DFT results

r2SCAN+rVV10, Reuss's bound at 300 K run on B1 SY finished: Reuss bulk modulus at 300 K by r2SCAN = 98.0 GPa; vs experiment: bulk modulus 93 GPa
r2SCAN, Reuss's bound at 300 K run on orthorhombic B₂Mo₂Ni finished: Reuss bulk modulus at 300 K by r2SCAN = 304.0 GPa
r2SCAN, Reuss's bound at 300 K run on NSn₃Zr₅ in #193 finished: Reuss bulk modulus at 300 K by r2SCAN = 121.6 GPa
r2SCAN, Reuss's bound at 300 K run on Ga₃Hf₃Nb₂ in #193 finished: Reuss bulk modulus at 300 K by r2SCAN = 142.1 GPa
r2SCAN, Reuss's bound at 300 K run on monticellite (CaMgO₄Si) in #62 finished: Reuss bulk modulus at 300 K by r2SCAN = 104.0 GPa; vs experiment: bulk modulus 113 GPa (monticellite, 300 K)
r2SCAN+rVV10, Reuss's bound at 300 K run on Te₄TiZr in #10 finished: Reuss bulk modulus at 300 K by r2SCAN = 22.9 GPa
r2SCAN+rVV10, Reuss's bound at 300 K run on AuCu3-type YIn3 in Pm-3m finished: Reuss bulk modulus at 300 K by r2SCAN = 59.7 GPa
r2SCAN, Reuss's bound at 300 K run on La2W3O12 in C2/c finished: Reuss bulk modulus at 300 K by r2SCAN = 61.3 GPa; vs experiment: bulk modulus 63.4 GPa (powder, diamond-anvil-cell XRD to 6 GPa)
r2SCAN, Reuss's bound at 300 K run on orthorhombic CaO₃Zr finished: Reuss bulk modulus at 300 K by r2SCAN = 156.8 GPa; vs experiment: bulk modulus 154 GPa
r2SCAN, Reuss's bound at 300 K run on C₃TiZr₂ in #164 finished: Reuss bulk modulus at 300 K by r2SCAN = 229.1 GPa
r2SCAN+rVV10, Reuss's bound at 300 K run on GeSn₃Te₄ in #160 finished: Reuss bulk modulus at 300 K by r2SCAN = 32.7 GPa
r2SCAN, Reuss's bound at 300 K run on mullite-type Al₄Bi₂O₉ finished: Reuss bulk modulus at 300 K by r2SCAN = 117.8 GPa; vs experiment: bulk modulus 122 GPa (synchrotron powder XRD in diamond anvil cell)
r2SCAN, Reuss's bound at 300 K run on wolframite-type ScTaO4 in P2/c finished: Reuss bulk modulus at 300 K by r2SCAN = 186.1 GPa
r2SCAN, Reuss's bound at 300 K run on Hf2PbC in P63/mmc finished: Reuss bulk modulus at 300 K by r2SCAN = 129.0 GPa
r2SCAN, Reuss's bound at 300 K run on zircon-type LuVO4 in I41/amd finished: Reuss bulk modulus at 300 K by r2SCAN = 145.7 GPa; vs experiment: bulk modulus 147 GPa (powder, high-pressure X-ray diffraction in methanol-ethanol)
r2SCAN, Reuss's bound at 300 K run on La2SiO5 in P21/c finished: Reuss bulk modulus at 300 K by r2SCAN = 81.2 GPa